Simulation summary

compound; space group; case; experiment; method; volume [Å³/atom]
Ge3SiO8; #47; -; -; rigid-ion Morse (force field); 9.1
PbAu4SiP4; #38; -; -; vdW-DF2; 23.3
AlGaIn2P4; #82; (100) in-plane biaxial strain of +1%; -; GFN1-xTB (tight binding); 24.0
WMoGe2Si2; Amm2; -0.5% biaxial strain in the (001) plane; -; PET-MAD-S 1.6 (machine-learned potential); 14.0
scandia; #33; -; Sc2O3 (Ia-3): volume = 11.92 Å³/atom (diffraction); rigid-ion Morse (force field); 12.6
Re2ZrHfSi2; #38; -2.25% [100] uniaxial strain; -; PBE; 15.9
cubic calcium zirconate; -; Pm-3m starting model; volume = 12.99 Å³/atom (diffraction); PBE; 14.2
Ni3PdGe2Si2; #6; -; -; MS2; 13.2
AgSb2Au; #65; at 4.5 GPa; -; LDA; 20.5
SiGe2Sb4; #11; -; -; PET-OMAD-S (machine-learned potential); 31.7
B5AlN4P2; Cm; -; -; PBE; 10.8
W2NbCN2; Cm; Cm order with 67% unlike pairs; -; r²SCAN; 11.2
AlGaAs2; #8; (100) in-plane biaxial strain of +1.6%; -; GFN1-xTB (tight binding); 23.3
PbHfSr2O6; #225; at 3 GPa; -; PBEsol; 14.1
PdCo2; #164; (0001) in-plane biaxial strain of +0.75%; -; MACE-MPA-0 (machine-learned potential); 12.8
RhLaAs; #109; +3% [110] uniaxial strain; unstrained RhLaAs (I41md): volume = 21.84 Å³/atom (diffraction); r²SCAN; 22.3
ZrFeLa2S6; #225; -; -; SevenNet-0 (machine-learned potential); 20.6
MoTi4W3Si8; #6; (010) in-plane biaxial strain of +0.8%; -; r²SCAN; 14.4
NbIr2RhO8; #44; -; -; LDA; 10.6
In5BN6; P31m; -; -; r²SCAN; 13.5
Au3V4SrO12; #2; -; -; PBE+U; 11.4
NiZr6Te2; #189; (10-10) in-plane biaxial strain of -1.6%; -; SevenNet-l3i5 (machine-learned potential); 21.1
Ni2CoB3; #38; (001) in-plane biaxial strain of +2%; -; SevenNet-l3i5 (machine-learned potential); 8.2
K2AuAs; Cmcm; -2% biaxial strain in the (001) plane; -; PET-MAD-S 1.6 (machine-learned potential); 28.9
sodium iron arsenide; #129; -; -; PBEsol; 17.1
GaAlO3; R3; -; -; SevenNet-l3i5 (machine-learned potential); 9.9
GaMnGe; #129; (100) in-plane biaxial strain of -0.5%; -; PET-OMat-S (machine-learned potential); 15.1
indium arsenide; -; (110) in-plane biaxial strain of +1%; unstrained InAs (F-43m): volume = 27.79 Å³/atom (diffraction); PBE; 29.8
potassium aluminum molybdate; #164; (0001) in-plane biaxial strain of -1.2%; -; PET-OMat-S (machine-learned potential); 16.4
ruthenium; -; (11-20) in-plane biaxial strain of -3.6%; unstrained Ru (P63/mmc): volume = 13.55 Å³/atom (diffraction); MACE-MPA-0 (machine-learned potential); 13.3
In9ScLa2; #164; -; -; SevenNet-l3i5 (machine-learned potential); 26.2
SnSi7C8; #156; -; -; MACE-MPA-0 (machine-learned potential); 11.2